Computed values

- ordered GaTe0.5Se0.5 [P-3m1], 2D form, 1 layer: PBE0@PBE computed band gap 2.65 eV; vs measured: GaTe0.5Se0.5 (alloy, monoclinic, C2/m): band gap = 1.8 eV (nanostructure, photoluminescence)
- Bi2In2As3Br3 [Cm]: PET-OMAD-S+D3(BJ) (machine-learned potential) bulk modulus 36 GPa